Q: What does PBE0 give for rhombohedral La4Ti3O12 in R-3?
A: The theoretical band-gap energy is 5.3 eV.
Experimentally, La4Ti3O12 (R-3) has an optical gap of 3.9 eV (at an unstated temperature, from a diffuse-reflectance Tauc plot, on a powder).

Task: estimate the HSE06 hybrid DFT result for MnIn2S2Se2 in C2 (spins up-up-down).
Answer: theoretical band-gap energy 2.0 eV

Task: estimate the DFT-LDA result for orthorhombic CN6O in Pnma.
Answer: theoretical band-gap energy 3.4 eV

Q: What does HSE06 hybrid DFT give for SrNiP6 in C2/m?
A: The theoretical band-gap energy is 0.5 eV.

Task: estimate the HSE06 hybrid DFT result for monoclinic Ba4PtPd in C2/m.
Answer: theoretical band-gap energy 0.0 eV

Task: estimate the HSE06 hybrid DFT result for hexagonal Mg2WMoN4 in P-6m2.
Answer: theoretical band-gap energy 1.1 eV

Q: What does HSE06+D3 give for Xe in Im-3m (at 1 GPa)?
A: The theoretical band-gap energy is 7.4 eV.
In the lab, Xe (solid, Fm-3m) at ambient pressure shows a band gap of 9.33 eV.

Q: What does HSEsol give for tetragonal Pb3Zn3S2Te4 in P4mm (at the lattice parameters of Pb3Cd3S2Te4)?
A: The theoretical band-gap energy is 0.0 eV.

Task: estimate the r2SCAN meta-GGA result for hexagonal MnGa2Al6 in P-62m (ordering with P-62m symmetry, 0% of pairs unlike).
Answer: theoretical band-gap energy 0.0 eV

Task: estimate the MS-B86bl result for orthorhombic Mg2FeO4 in Cmmm (↑↑↓ spin order).
Answer: theoretical band-gap energy 0.7 eV

Task: estimate the DFT (PBEsol) result for monoclinic MgP2O6 in C2/m.
Answer: theoretical band-gap energy 4.9 eV

Q: What does vdW-DF2 give for ZnTiF6 in Fm-3m (at 12 GPa)?
A: The theoretical band-gap energy is 4.0 eV.

Task: estimate the HSE06+D3(BJ) result for triclinic C18H14O2Se2 in P-1.
Answer: theoretical band-gap energy 1.2 eV

Task: estimate the HSE06 hybrid DFT result for trigonal InSnO3 in P-31m (biaxially strained by -1.6% in the (0001) plane).
Answer: theoretical band-gap energy 2.3 eV

Q: What does GW (G0W0@PBEsol) give for tetragonal In2PbF4 in I4/mmm?
A: The theoretical band-gap energy is 2.3 eV.

Q: What does HSE06 hybrid DFT give for Pt2NiGe3 in R3m?
A: The theoretical band-gap energy is 0.0 eV.

Task: estimate the HSE06 hybrid DFT result for tetragonal Cd4Sb2S in I4/mmm (at the lattice parameters of Ca4Sb2S).
Answer: theoretical band-gap energy 0.0 eV

Task: estimate the HSE06 hybrid DFT result for L10 CoPt in P4/mmm (+1% axial strain in the [001] direction).
Answer: theoretical band-gap energy 0.0 eV
In the lab, unstrained CoPt (phase not stated) shows a band gap of 0 eV (metallic, no gap).

Task: estimate the HSE06 hybrid DFT result for K3SiTe3 in C2/m.
Answer: theoretical band-gap energy 2.6 eV

Task: estimate the PBEsol0 result for rhombohedral Sc6MoO12 in R-3.
Answer: theoretical band-gap energy 4.7 eV

Task: estimate the DFT (PBEsol) result for Ti5Ge2Si3 in P2/m (at 1.5 GPa).
Answer: theoretical band-gap energy 0.0 eV

Q: What does PBEsol0 give for orthorhombic ordered Sn0.125Ge0.75Si0.125 in Amm2?
A: The theoretical band-gap energy is 0.8 eV.

Task: estimate the OFR2 result for Hf2Ni3CuAl2 in P3m1 (at 6 GPa).
Answer: theoretical band-gap energy 0.0 eV

Task: estimate the PBEsol+DMFT result for tetragonal La2MnIr4As3 in P-4m2 (remark: not the ground state).
Answer: theoretical band-gap energy 0.0 eV

Task: estimate the HSE06 hybrid DFT result for orthorhombic Fe3GaN in Cmcm.
Answer: theoretical band-gap energy 0.0 eV

Task: estimate the GAM result for NaMnO2 in P2/c.
Answer: theoretical band-gap energy 1.1 eV

Task: estimate the r2SCAN meta-GGA result for Sr2Ni2As2N in C2/m (+2% uniaxial strain along [001], other dimensions held).
Answer: theoretical band-gap energy 0.0 eV

Task: estimate the rVV10 result for C5FeS5 in C2/c (at 2 GPa).
Answer: theoretical band-gap energy 1.5 eV

Task: estimate the GW (G0W0@HSE06) result for orthorhombic GeSi5 in C222.
Answer: theoretical band-gap energy 1.1 eV

Task: estimate the r²SCAN+D3(BJ)-ATM result for Al5GaN5As in P1.
Answer: theoretical band-gap energy 1.4 eV

Q: What does r2SCAN meta-GGA give for cubic NbMn2Ga in Fm-3m ((110)-layered antiferromagnetic order)?
A: The theoretical band-gap energy is 0.0 eV.

Task: estimate the HSE06 hybrid DFT result for Na2AgAsSeS3 in Cm.
Answer: theoretical band-gap energy 1.8 eV